formula & space group & expt. & functional & remark & result \\
\hline
Mo6NaSe8 & P1, No. 1 & - & r²SCANh & - & largest atomic moment 0.28 μB; magnetisation 0.00 T \\
Bi8Pd7NbY8 & F-43m, No. 216 & - & r2SCAN meta-GGA & - & largest atomic moment 2.02 μB; magnetisation 0.00 T; size of the spin polarisation at Fermi level 0.00 %; lead of parallel spins over the best other order -53 meV per magnetic atom \\
H12O4RhHfF12 & P-1, No. 2 & - & r²SCAN+rVV10 & the magnetic order is undecided & largest atomic moment 0.58 μB; magnetisation 0.04 T; lead of parallel spins over the best other order 0.0 meV per magnetic atom \\
Lu7CoW8O32 & C2 & - & r²SCAN+U & - & largest atomic moment 2.61 μB; magnetisation 0.02 T; lead of parallel spins over the best other order -18 meV per magnetic atom \\
FeTaSi & Pnma, No. 62 & - & r2SCAN meta-GGA & - & largest atomic moment 2.17 μB; magnetisation 0.00 T; size of the spin polarisation at Fermi level 0.00 %; lead of parallel spins over the best other order -80 meV per magnetic atom \\
EuSi & Cmcm, No. 63 & - & r2SCAN meta-GGA & - & largest atomic moment 6.82 μB; magnetisation 1.67 T; size of the spin polarisation at Fermi level 77 %; lead of parallel spins over the best other order 15 meV per magnetic atom \\
CoNd2La & Pnma, No. 62 & - & r2SCAN meta-GGA & 4f moments left out & largest atomic moment 0.09 μB; magnetisation 0.04 T; size of the spin polarisation at Fermi level 30 % \\
FeTcDy & Imma, No. 74 & - & r2SCAN meta-GGA & 4f moments left out & largest atomic moment 2.80 μB; magnetisation 0.00 T; size of the spin polarisation at Fermi level 0.00 %; lead of parallel spins over the best other order -4 meV per magnetic atom \\
TaZn7Hg24Se32 & I-42m, No. 121 & - & r²SCAN+rVV10 & the magnetic order is undecided & largest atomic moment 0.84 μB; magnetisation 0.00 T; size of the spin polarisation at Fermi level 0.00 %; lead of parallel spins over the best other order -1 meV per magnetic atom \\
CrV6Ge & Pm-3, No. 200 & - & r2SCAN meta-GGA & - & largest atomic moment 1.86 μB; magnetisation 0.01 T; size of the spin polarisation at Fermi level 21 %; lead of parallel spins over the best other order 96 meV per magnetic atom \\
Sc6La17SrO36 & P1, No. 1 & - & HSE06 hybrid DFT & the magnetic order is undecided & largest atomic moment 0.46 μB; magnetisation 0.01 T \\
Pd2USi2 & I4/mmm, No. 139 & ordered moment = 1.9 μB (ThCr2Si2 type, for U, 8 K, elastic neutron scattering) & r2SCAN meta-GGA & - & largest atomic moment 2.38 μB; magnetisation 0.00 T; size of the spin polarisation at Fermi level 0.00 %; lead of parallel spins over the best other order -69 meV per magnetic atom \\
Au4Mg4Ba5 & C2/m, No. 12 & - & r2SCAN meta-GGA & the magnetic order is undecided & largest atomic moment 0.04 μB; magnetisation 0.02 T; size of the spin polarisation at Fermi level 2 % \\
Ca16N8TeF7 & P-1 & - & HSE06 hybrid DFT & the magnetic order is undecided & largest atomic moment 0.42 μB; magnetisation 0.02 T; lead of parallel spins over the best other order 0.0 meV per magnetic atom \\
C40 VSi2 & P6422, No. 181 & - & r²SCAN+rVV10 & the magnetic order is undecided & largest atomic moment 0.17 μB; magnetisation 0.06 T; size of the spin polarisation at Fermi level 16 %; lead of parallel spins over the best other order 1 meV per magnetic atom \\
A15 Cr3Ge & - & - & r2SCAN meta-GGA & - & largest atomic moment 2.05 μB; magnetisation 0.00 T; size of the spin polarisation at Fermi level 0.00 %; lead of parallel spins over the best other order -74 meV per magnetic atom \\
Ga3ZnSc4 & Amm2, No. 38 & - & r2SCAN meta-GGA & the magnetic order is undecided & largest atomic moment 0.18 μB; magnetisation 0.10 T; size of the spin polarisation at Fermi level 11 % \\
BiMnVO5 & P-1 & - & r²SCAN+U & - & largest atomic moment 4.16 μB; magnetisation 0.00 T; lead of parallel spins over the best other order -1 meV per magnetic atom \\
Mo15CrCa8O32 & C2/m, No. 12 & - & r²SCAN+U & - & largest atomic moment 2.47 μB; magnetisation 0.00 T; lead of parallel spins over the best other order -73 meV per magnetic atom \\
CsEuAsS3 & P21/c & - & r²SCAN+rVV10 & the magnetic order is undecided & largest atomic moment 6.80 μB; magnetisation 0.49 T; lead of parallel spins over the best other order 0.0 meV per magnetic atom \\
MnTaHf & Imma, No. 74 & - & r2SCAN meta-GGA & the magnetic order is undecided & largest atomic moment 2.09 μB; magnetisation 0.15 T; size of the spin polarisation at Fermi level 12 %; lead of parallel spins over the best other order 2 meV per magnetic atom \\
Rh2CrTe4 & C2/m, No. 12 & - & r2SCAN meta-GGA & - & largest atomic moment 3.55 μB; magnetisation 0.00 T; size of the spin polarisation at Fermi level 0.00 %; lead of parallel spins over the best other order -18 meV per magnetic atom \\
LiGe2VO6 & C2/c & LiGe2VO6 (monoclinic pyroxene, antiferromagnetic, P21/c): ordered moment = 1.14 μB (powder, for V, neutron scattering) & r²SCAN+U & - & largest atomic moment 1.48 μB; magnetisation 0.00 T; lead of parallel spins over the best other order -7 meV per magnetic atom \\
Al5Mn2Sc & I4/mmm, No. 139 & - & r2SCAN meta-GGA & - & largest atomic moment 3.10 μB; magnetisation 0.00 T; size of the spin polarisation at Fermi level 0.00 %; lead of parallel spins over the best other order -13 meV per magnetic atom \\
NiBe15O16 & P1, No. 1 & - & r2SCAN meta-GGA & the magnetic order is undecided & largest atomic moment 1.56 μB; magnetisation 0.10 T; lead of parallel spins over the best other order 0.0 meV per magnetic atom \\
RuSr3LiO6 & R-3c, No. 167 & - & r2SCAN meta-GGA & - & largest atomic moment 1.57 μB; magnetisation 0.00 T; lead of parallel spins over the best other order -28 meV per magnetic atom \\
Rh4Mn & I4/m, No. 87 & - & r2SCAN meta-GGA & - & largest atomic moment 3.75 μB; magnetisation 0.00 T; size of the spin polarisation at Fermi level 0.00 %; lead of parallel spins over the best other order -98 meV per magnetic atom \\
ZnCu24Ba7O32 & Fmm2, No. 42 & - & GGA-PBEsol & the magnetic order is undecided & largest atomic moment 0.27 μB; magnetisation 0.00 T; size of the spin polarisation at Fermi level 0.00 % \\
V8Ni2O15 & C2/c, No. 15 & - & r²SCAN+U & - & largest atomic moment 1.63 μB; magnetisation 0.47 T; size of the spin polarisation at Fermi level 100 %; lead of parallel spins over the best other order -28 meV per magnetic atom \\
Ru8MgSr7F48 & P1, No. 1 & - & r2SCAN meta-GGA & the magnetic order is undecided & largest atomic moment 1.15 μB; magnetisation 0.05 T; lead of parallel spins over the best other order 0.0 meV per magnetic atom \\
Cu24PbBa7O32 & Fmmm, No. 69 & - & r²SCAN+U & - & largest atomic moment 0.63 μB; magnetisation 0.00 T \\
Co2O(AsO4) & I41/amd & - & r2SCAN meta-GGA & - & largest atomic moment 2.68 μB; magnetisation 0.00 T; size of the spin polarisation at Fermi level 0.00 %; lead of parallel spins over the best other order -102 meV per magnetic atom \\